At the r²SCAN level, DyF6K3 [No. 156] shows an energy of formation of -3.47 eV per atom.
According to r²SCAN, PdSc$_{2}$O$_{4}$ (palladium scandium oxide) [#14] has a theoretical band gap of 1.81 eV.
At the r²SCAN level, SnV$_{2}$O$_{6}$ (tin vanadium oxide) [#150] shows a largest atomic moment of 0.82 μB, a magnetisation of 0.25 T and a lead of parallel spins over the best other order of 8 meV per magnetic atom.
According to r²SCAN, Ca$_{2}$NiMoO$_{6}$ (calcium nickel molybdenum oxide) [#14] has a volume of 11.3 Å³ per atom.
At the r²SCAN level, Ba$_{2}$Ti$_{2}$Te$_{5}$ (barium titanium telluride) [#6] (remark: the magnetic order is undecided) shows a net moment of 0.22 μB per atom.
According to r²SCAN, Hf$_{2}$SnO$_{2}$ (hafnium tin oxide) [#139] has a volume of 15.5 Å³ per atom.
Experiment gives CsCuHfS3 (Cmcm) a band gap of 1.7 eV (powder, diffuse reflectance). At the HSE level, CsCuHfS$_{3}$ (cesium copper hafnium sulfide) [#62] shows a theoretical least direct gap of 1.51 eV and a theoretical band gap with spin-orbit coupling of 1.51 eV.
According to r²SCAN, the (221) face of Ti$_{3}$CrCo$_{4}$Si$_{4}$ (titanium chromium cobalt silicide) [#26] has a surface energy of 2.34 J/m².